Simulation summary

indium lanthanum telluride InLaTe2 (R3m, no. 160) / RPA@r²SCAN / formation energy from the elements: -1.12 eV per atom
Ca4N2HCl (R-3m) / r2SCAN meta-GGA (remark: without LO-TO splitting) / highest optical phonon frequency at Γ: 834 cm^-1
Sr-Mg-Zn compound SrMgZn4 (P6/mmm, no. 191) / PBEsol+D3 / theoretical band gap: 0.00 eV
scandium telluride ScTe (P-6m2, no. 187) / r2SCAN meta-GGA / volume: 25.6 Å³ per atom; vs observed: ScTe (P63/mmc): volume = 24.71 Å³/atom (293 K, diffraction)
magnesium zinc indium selenide MgZn2In2Se6 (P1, no. 1), -1% biaxial strain in the (100) plane / DFT (PBEsol) / E(ε) − E(0): 1.096 meV/atom / mean in-plane normal stress in the tension-positive convention: -0.684 GPa
In3NPAs (Imm2) / r2SCAN meta-GGA / Debye temperature from elastic wave velocities: 289.3 K
Ac1 Na1 Pb2 S2 Se2 (Imm2, no. 44) / r2SCAN meta-GGA / volumetric mass density: 6.483 g cm⁻³ / mean distance to the closest neighbouring atom: 2.965 Å / lattice parameter a: 6.048 Å / lattice parameter b: 6.140 Å / lattice parameter c: 12.23 Å / mean nearest-neighbour (NN) distance of sulfur for a coordination number of 6: 3.028 Å
strontium thorium bromide SrThBr6 (C2/m, no. 12) / rVV10 / lowest optical-branch frequency at the BZ center (negative for an imaginary mode): 24.52 cm^-1